First-principles data

At the GW (G0W0 from PBEsol) level, cubic AlP (pressurized to 4.5 GPa) shows a computed minimum direct band gap of 4.480 eV. In experiments on AlP (F-43m) at ambient pressure, the smallest direct gap is 3.6 eV (298 K).

At the PBEsol level, TiNbC2 (space group P4/mmm) shows a bulk resistivity × MFP, basal plane of 9.611 10⁻¹⁶ Ω m² and a c-axis resistivity–mean free path product of 9.316 10⁻¹⁶ Ω m².

At the LDA level, B1 BaSe shows a computed E_g of 1.74 eV. In the lab, BaSe (Fm-3m) shows a band gap of 3.58 eV.

According to PBEsol, half-Heusler TiPdGe (pressurized to 20 GPa) has a lowest zone-centre optic mode frequency (negative when imaginary) of 252.1 cm^-1, a mean phonon thermal conductivity κ_ph at a temperature of 300 K of 42.50 W/(m K) and an average lattice thermal conductivity of the isotopically pure crystal at room temperature of 45.46 W/(m K).

At the LDA level, WP (space group P-6m2) shows a volume of 14.1 Å^3/atom. When WP (Pnma) is measured, the volume is 14.39 Å³/atom (diffraction).

According to PBEsol, InAl2BN4 (space group P-42m) (+2% uniaxial strain along [001], other dimensions held) has an average electron effective mass of 0.26 m0.

According to PBEsol, LiPd (space group P-6m2) has a lowest zone-centre optic mode frequency (negative when imaginary) of 191.3 cm^-1, a 300 K lattice-scattering resistivity in the basal plane of 2.756 micro-ohm cm, a c-axis resistivity due to electron-phonon scattering at room temperature of 9.647 micro-ohm cm, an electron-phonon interaction constant lambda of 0.144 and an electron MFP at room temperature of 32.19 nm.

According to PBE+D3(BJ), cubic Rb2S ((001) in-plane biaxial strain of -1.6%) has a strain-induced change in total energy of 2.229 meV atom⁻¹ and an average of the two in-plane principal stresses (tension taken as positive) of -0.560 GPa.

At the SCAN level, YP6 (space group Pm-3m) shows a volume of 25.6 Å^3/atom.

According to PBEsol, B1 HfC has a lattice parameter a of 4.607 Å, a mass density of 12.94 g/cm³, an average nearest-neighbour interatomic distance of 2.304 Å and a mean interatomic distance between hafnium and its 6 nearest neighbouring atoms of 2.304 Å. When it is measured, a = 4.641 Å and the density is 12.7 g/cm³ (cubic).

According to SevenNet-0 (machine-learned potential), RuAgRh2 (space group P3m1) (remark: without LO-TO splitting) has a highest phonon wavenumber at q = 0 (without LO–TO splitting) of 223 cm^-1.

According to PBEsol, ordered CuBr0.25Cl0.75 (space group P-43m) has a harmonic mean of the directional hole effective masses of 0.607 m0, a shear modulus (VRH average) of 11.16 GPa, an E_Hill of 31.53 GPa, a max. Γ phonon freq. (computed cell) of 247.6 cm^-1, a mixing energy relative to CuBr and CuCl in the F-43m structure of 2.383 meV atom⁻¹ and a ν_VRH of 0.413.

According to PET-MAD-S 1.6 (machine-learned potential), AlB2-type TiB2 (space group P6/mmm) (under uniaxial strain of +1.2% in the [1-100] direction) has a lowest zone-centre optic mode frequency (negative when imaginary) of 478.4 cm^-1.

According to PBEsol, TaNb2CN2 (space group P3m1) has a volume of 10.8 Å^3/atom.

At the PET-OMAD-S (machine-learned potential) level, ordered ScSe0.5S0.5 (space group P4/mmm) shows a polycrystalline transverse sound velocity of 3.277 km s⁻¹ and a Debye temperature from elastic wave velocities of 412.2 K.

According to PBEsol, LaAuSn (space group P63mc) (lattice parameters set to LaAuGe values) has a computed E_g of 0.00 eV.

At the PET-OMat-S (machine-learned potential) level, GaAl2P2Sb (space group Cm) shows a volume of 23.6 Å^3/atom.

According to r2SCAN, Si2CSn (space group Fmm2) has an E_f of 0.39 eV per atom.

According to PET-OMAD-S (machine-learned potential), CaNi2Si2 (space group I4/mmm) has an elastic modulus C44 of 68.96 GPa, a ν_VRH of 0.294, an aggregate compressional wave velocity V_P of 6.091 km s⁻¹, a polycrystalline transverse sound velocity of 3.290 km s⁻¹ and a Debye temperature from elastic wave velocities of 444.4 K.

According to PET-OMat-S (machine-learned potential), InGaAlP3 (space group P3m1) (remark: without LO-TO splitting) has a highest phonon wavenumber at q = 0 (without LO–TO splitting) of 426 cm^-1.

According to PBEsol, Pt2Ga3 (space group P-3m1) has a mass density of 12.23 g/cm³, an average nearest-neighbour interatomic distance of 2.523 Å, a lattice parameter a of 4.243 Å, a c-axis lattice parameter of 5.218 Å and a first-shell ⟨d⟩ at the Ga site of 2.771 Å. Experiment gives Pt2Ga3 (P-3m1) a = 4.22, c = 5.17 Å (D5_13).

At the PET-OMAD-S (machine-learned potential) level, rhombohedral ScCuO2 shows a bulk modulus K of 143 GPa.

According to PBEsol, B32 LiGa ((001) in-plane biaxial strain of -1%) (remark: doubtful) has a density of states within about 0.2 eV of the Fermi energy of 0.124 states/eV per atom, a polarization-averaged intraband plasma energy of 2.970 eV and an in-plane Drude plasma frequency of 2.871 eV.

According to PET-MAD-S 1.6 (machine-learned potential), Ta2VN3 (space group P-6m2) has a shear modulus (VRH average) of 235.3 GPa, an E_Hill of 558.9 GPa, an elastic modulus C11 of 593.9 GPa, an elastic modulus C12 of 154.2 GPa, an elastic modulus C13 of 107.3 GPa and an elastic modulus C33 of 769.9 GPa.

At the WC level, B2 RuAl (space group Pm-3m) (pressurized to 5 GPa) shows a density of states within about 0.2 eV of the Fermi energy of 0.772 states/eV per atom and an average v_F of 5.693 10⁵ m/s.

According to revPBE, diamond (C) has a computed E_g of 4.15 eV. Measurements on C (Fd-3m) find a band gap of 5.47 eV (diamond).

According to PBEsol, Heusler LiPd2Si (remark: doubtful; without LO-TO splitting) has a highest phonon wavenumber at q = 0 (without LO–TO splitting) of 447 cm^-1.

According to r2SCAN, MgCu2-type SrAl2 (space group Fd-3m) has an electron-phonon interaction constant lambda of 0.424 and an electron MFP at room temperature of 8.189 nm.

At the PBEsol level, Ti3AlC (space group Pm-3m) (-2.25% biaxial strain in the (001) plane) shows a density of states within about 0.2 eV of the Fermi energy of 0.589 states/eV per atom, a polarization-averaged intraband plasma energy of 3.200 eV, an in-plane Drude plasma frequency of 3.049 eV, a bare c-axis plasma frequency ω_p,c of 3.483 eV, a direction-averaged ρλ of 15.14 10⁻¹⁶ Ω m² and a bulk resistivity × MFP, basal plane of 16.50 10⁻¹⁶ Ω m².

According to PBEsol, Al3N2As (space group I-4m2) has a density of states within about 0.2 eV of the Fermi energy of 0.142 states/eV per atom.

According to PBEsol, L12 Ni3Ge (space group Pm-3m) (at 4 GPa) (remark: doubtful) has an electron-phonon interaction constant lambda of 0.098 and an electron MFP at room temperature of 12.39 nm.

At the PBEsol level, CaC2-type BaO2 (pressurized to 5 GPa) shows an average electron effective mass of 0.55 m0.